formula & space group & case & lab value & method & remark & result \\
\hline
Sc$_{4}$In$_{2}$AlN$_{7}$ & Cm & neutral vacant Sc site (site 1 of 4), 42-atom host supercell & - & HISS & - & theoretical widest gap near the Fermi level 1.733 eV; theoretical gap between filled and empty levels 0.000 eV; largest spin moment on one atom 0.659 μB \\
RuAgO$_{4}$ (0 1 0) & P$\bar{1}$ & film thickness 14.4 Å & - & r²SCAN+D3(BJ)-ATM & - & theoretical band gap 0.00 eV \\
HfTiTe$_{4}$ & P2/m & two-dimensional (2D) nanosheet, 1-layer-thick film & - & rVV10 & - & formation energy -0.57 eV/atom \\
Sc$_{2}$SiSe (0 0 1) & Cmcm & film thickness 7.4 Å & - & PBEsol & doubtful: the average over energy may be far from the value at the Fermi level itself, and can even change the other way & density of states within about 0.2 eV of the Fermi level 0.690 states/eV per atom \\
hcp Al & P63/mmc & (10-11) surface, 19.6 Å film & Al (phase not stated): work function = 4.2 eV (average over surfaces) & HSEsol & - & work function 4.11 eV \\
Na$_{4}$Zn$_{2}$FeCuF$_{12}$ & Cm & - & - & optPBE-vdW & - & magnetic moment 0.22 μB/atom \\
Hf$_{6}$ZrNbN$_{8}$ & Cm & neutral Zr-on-Hf antisite (site 2 of 6), 48-atom host supercell & - & HSE03 & - & density of states within about 0.4 eV of the Fermi level 0.285 states/eV per atom \\
Sc$_{2}$GaAlN$_{4}$ & C2/m & neutral vacant Ga site, 32-site supercell, all Δμ = 0 relative to the elemental phases & - & MACE-MPA-0+D3(BJ) (machine-learned potential) & - & formation energy 3.38 eV \\
α-UO$_{3}$ & P$\bar{3}$m1 & neutral vacant U site, 36-atom host supercell & - & DD-r²SCANH & - & theoretical gap between filled and empty levels 2.172 eV; net spin moment of the cell 6 μB; largest spin moment on one atom 0.652 μB \\
Cd$_{8}$MgSnS$_{2}$Te$_{4}$Se$_{4}$ & P2/m & - & - & PBEsol & - & density of states within about 0.4 eV of the Fermi level 0.134 states/eV per atom \\
TlO$_{3}$Cl & R3m & neutral Cl-on-Tl antisite, 35-atom host supercell & - & MN15-L & - & net spin moment of the cell 2 μB; largest spin moment on one atom 0.592 μB \\
BaS$_{3}$ (1 0 0) & Aea2 & film thickness 10.3 Å & BaS3 (P-421m): band gap = 2.51 eV (nanostructure, diffuse reflectance) & HISS & - & theoretical band gap 2.63 eV \\
Ta$_{2}$VO$_{6}$ (0 1 0) & C2/m & film thickness 5.6 Å & - & TM & doubtful: it includes the strain energy of another functional's geometry & surface energy 1.27 J/m2 \\
ThNF (10$\bar{1}$0) & R$\bar{3}$m & film thickness 6.9 Å & - & PBEsol & - & electron affinity 2.72 eV \\
Ni$_{2}$AuCu$_{8}$ & C2/m & - & - & r²SCAN+rVV10 & - & theoretical band gap 0.00 eV \\
BaMg$_{2}$O$_{3}$ & Immm & - & - & MACE-MPA-0 (machine-learned potential) & - & formation energy -2.72 eV/atom \\